According to PET-OMAD-S (machine-learned potential), a two-dimensional crystal of ordered In₀.₇₅Ga₀.₂₅Te₀.₅Se₀.₂₅S₀.₂₅ has a mean 2D Young's modulus of 45.23 N/m and a ΔE_mix vs. isostructural 2D In₄Te₂SeS and 2D Ga₄Te₂SeS of 4.658 meV/atom.
At the DFT (PBE) level, baddeleyite-type NNbO (P2₁/c) shows a calculated widest DOS gap near the Fermi level EF of 1.551 eV and a calculated HOMO-LUMO gap of 1.551 eV. In the lab, NNbO (P21/c) shows a band gap of 2.1 eV (film).
According to DFT (PBEsol), Pb replacing Sc (Pb_Sc) in a sheet of S₃SbSc (with 25% lead) has a vertical height h between the lowest and highest atoms of 6.241 Å, an avg. dopant–NN distance (6 neighbors) of 2.836 Å and an areal strain based on area per atom of 2.624 %.
According to HSE06@PBE, the (010) surface plane of LiNO₂ (Imm2) (12.9 Å thick) has a calculated lowest direct band-gap energy E_dir of 3.815 eV.
At the r2SCAN meta-GGA level, TiMoGe2Si2 (C2) shows an electronic density of states near the Fermi level (within about 0.4 eV) of 0.360 states/eV per atom.
According to DFT (PBE), a neutral vacancy on the Zn sublattice (V_Zn) in BMg₆NZn₂ (P4/mmm) (calculated in a cell of 40 atoms) has an electronic density of states near the Fermi level (within about 0.4 eV) of 0.378 states/eV per atom.
At the WC level, intermetallic PdIn₂ (I4/mmm) shows a calculated energy band gap of 0.00 eV.
At the SevenNet-l3i5 (machine-learned potential) level, intermetallic CoCu (P-6m2) (remark: without LO-TO splitting) shows a highest Γ-point phonon frequency of 294 cm^-1.